[PET-OMat-S (machine-learned potential)] LiPt7 (Fm-3m): volume = 15.1 Å³ per atom [experiment: volume = 14.41 Å³/atom (diffraction)]
[DFT-PBE] monoclinic ordered Hf0.25Ti0.75O2 (P2, no. 3): energy of formation = -3.16 eV per atom
[PW91] rutile-type RuO2, [001] axis strained uniaxially by +0.5%: volume = 10.7 Å³ per atom [experiment: unstrained RuO2 (P42/mnm): volume = 10.45 Å³/atom (diffraction)]
[DFT-PBE] alpha-BiB3O6, biaxially strained by +0.75% in the (100) plane: lowest optical phonon at the zone centre (negative if imaginary) = 107.3 cm⁻¹
[PBE+D3] fcc Cu: transverse speed of sound in a polycrystal = 2.633 km/s, elastic Debye temperature = 389.9 K [experiment: transverse speed of sound = 2.26 km/s (293 K, isotropic solid), Debye temperature = 310 K (fcc, 298 K)]
[LAK] Ga3AsBi2 (Imm2), on the lattice of Ga3AsSb2 (remark: doubtful): density of states within about 0.2 eV of the Fermi level = 0.008 states/eV per atom
[DFT (LDA)] 1T-TiSe2 (P-3m1, no. 164): lowest optical phonon at the zone centre (negative if imaginary) = 144.1 cm⁻¹
[DFT-PBE] orthorhombic MnFeRuNi5 (Pmm2, no. 25): calculated band gap = 0.00 eV